Simulation summary

Crystal & Space group & Case & Functional & Remark & Result & experiment \\
\hline
Si6Sn2CGe3 & Fmm2 & - & PBEsol & - & mean atomic volume 21.5 Å³ per atom & - \\
PtPd$_{5}$ & P$\bar{6}$m2 & - & EAM (force field) & - & elastic constant C$_{44}$ 38.15 GPa; ν$_{H}$ 0.380; longitudinal sound speed in the polycrystalline material 4.552 km/s; shear sound speed (polycrystalline) 2.005 km/s; θ$_{D}$^el 274.4 K & - \\
Mo$_{2}$CoB$_{2}$ & Immm & +0.5% (001) biaxial strain & r2SCAN & - & cell parameter a 3.171 angstrom; unit-cell parameter b 4.560 angstrom; c-axis length 7.055 angstrom; mass density 8.870 g/cm^3; mean nearest-neighbour (NN) spacing 2.095 angstrom; shortest bond length from B to its first coordination sphere 1.876 angstrom & Mo2CoB2 (Immm): a = 3.166, b = 4.568, c = 7.091 Å (powder XRD, on the paper's own axes) \\
Pd$_{5}$Ge & C2/m & - & PBEsol & without LO-TO splitting & highest phonon wavenumber at q = 0 (without LO–TO splitting) 245 1/cm & - \\
Zr$_{4}$CN$_{3}$ & P$\bar{3}$m1 & - & r2SCAN-L & - & mean atomic volume 12.4 Å³ per atom & - \\
ScBiSbInO$_{6}$ & R3 & 2 GPa & r2SCAN & - & mean atomic volume 14.3 Å³ per atom & - \\
SrIn$_{2}$O$_{4}$ (strontium indium oxide) & Pnma & uniaxial strain ε = -1.2% along [001] & r2SCAN+rVV10 & - & energy relative to the unstrained structure 1.168 meV atom⁻¹; stress along the uniaxial loading direction (positive for tension) -2.321 GPa & - \\
CoPSe (cobalt phosphoselenide) & Pmn2$_{1}$ & - & r2SCAN+rVV10 & - & mean atomic volume 14.7 Å³ per atom & - \\
HfAgSn2 & P4/mmm & - & LDA & doubtful: it includes the strain energy of another functional's geometry & heat of formation -0.16 eV/atom & - \\
Nb$_{2}$Co & I4/mmm & - & HSE06 & - & mean atomic volume 16.0 Å³ per atom & - \\
BaO (barium monoxide) & F$\bar{4}$3m & - & BLYP & - & mean atomic volume 27.6 Å³ per atom & - \\
RuIrNi$_{2}$Si$_{8}$ & P4/mmm & - & HSE06 & - & lowest Γ-point phonon frequency excluding acoustic modes (imaginary reported as negative) 119.2 1/cm & - \\
FeB (iron monoboride) & P$\bar{6}$m2 & +0.75% (11$\bar{2}$0) biaxial strain & PET-OMAD-S (machine-learned potential) & - & energy relative to the unstrained structure 1.125 meV atom⁻¹; average in-plane stress (tensile positive) 3.465 GPa & - \\
Nb$_{5}$Ti & C2/m & - & PET-OMAD-S (machine-learned potential) & - & heat of formation 0.02 eV/atom & - \\
MgTaSb & P4/nmm & - & LDA & - & density of states N(E) averaged over approximately E$_{F}$ ± 0.2 eV 0.748 states/eV per atom & - \\
MgSeO$_{4}$ (magnesium selenate) & I$\bar{4}$ & +0.75% (001) biaxial strain & PBEsol & - & lowest Γ-point phonon frequency excluding acoustic modes (imaginary reported as negative) 94.15 1/cm; mean clamped-ion dielectric constant 2.196; direction-averaged n(0) 1.482; birefringence Δn (n$_{e}$ − n$_{o}$) 0.004 & - \\
Mn$_{2}$Fe$_{4}$Al$_{3}$Sn$_{3}$ & Imm2 & - & PBEsol & - & total magnetic moment per atom 0.94 μB per atom & - \\
TaMo$_{5}$ & P2/m & uniaxial strain ε = +2% along [100] & EAM (force field) & - & energy relative to the unstrained structure 5.831 meV atom⁻¹; stress along the uniaxial loading direction (positive for tension) 5.886 GPa & - \\
Y$_{2}$CO & R$\bar{3}$m & - & HSE06 & doubtful & theoretical bandgap 0.40 eV & - \\
LaAgAl$_{6}$ & P4/mmm & - & PBEsol & without LO-TO splitting & highest phonon wavenumber at q = 0 (without LO–TO splitting) 425 1/cm & - \\
BaAu$_{2}$ & P6/mmm & - & r2SCAN & - & heat of formation -0.82 eV/atom & - \\
Ti$_{3}$WZn$_{2}$ & P4/mmm & - & r2SCAN & - & density of states N(E) averaged over approximately E$_{F}$ ± 0.2 eV 0.749 states/eV per atom; direction-averaged ω$_{p}$ 3.445 eV; intraband plasma frequency ω$_{p}$ (E ∥ ab) 3.967 eV; free-carrier plasma energy in the c direction 2.036 eV; directionally averaged resistivity–mean free path product 14.02 10⁻¹⁶ Ω m²; in-plane ρλ product 10.70 10⁻¹⁶ Ω m² & - \\
Hg3As2Br2 & P-1 & - & r2SCAN+D3(BJ)-ATM+SOC & - & theoretical bandgap 1.05 eV & - \\
K2WO2F4 & C2/m & - & HSE06 & - & heat of formation -2.58 eV/atom & - \\
BI3 & P63/m & at 6 GPa & rVV10 & - & lowest Γ-point phonon frequency excluding acoustic modes (imaginary reported as negative) 50.69 1/cm & - \\
V2Sn & I4/mmm & - & GAM & - & lowest Γ-point phonon frequency excluding acoustic modes (imaginary reported as negative) 199.1 1/cm & - \\
Cu$_{7}$Si & Fm$\bar{3}$m & +1% strain along the [110] axis, no transverse cell relaxation & HSE06 & - & density of states N(E) averaged over approximately E$_{F}$ ± 0.2 eV 0.225 states/eV per atom; energy relative to the unstrained structure 0.851 meV atom⁻¹; stress along the uniaxial loading direction (positive for tension) 2.259 GPa & - \\
NbRuSi & P$\bar{6}$m2 & +1% (10$\bar{1}$0) biaxial strain & LDA (VWN) & - & density of states N(E) averaged over approximately E$_{F}$ ± 0.2 eV 0.540 states/eV per atom; avg. Fermi velocity v$_{F}$ 5.209 10⁵ m/s & - \\
BaNi$_{3}$ & R$\bar{3}$m & uniaxial strain ε = +1% along [0001] & PET-OMat-S (machine-learned potential) & - & mean atomic volume 19.8 Å³ per atom & - \\
Cd4Hg2S3Se3 & Cm & - & r2SCAN & - & effective mass of electrons 0.08 m_e & - \\
Ba2Sn3O8 & C2/m & - & HSE06 & - & shortest bond length from Sn to its first coordination sphere 2.046 angstrom; maximum distance from Sn to its first-shell neighbors 2.199 angstrom & - \\
Ga$_{3}$AlP$_{2}$As$_{2}$ & R3m & (11$\bar{2}$0) in-plane biaxial strain of +3%, no out-of-plane cell relaxation & PBEsol & doubtful & mean clamped-ion dielectric constant 12.04; direction-averaged n(0) 3.470 & - \\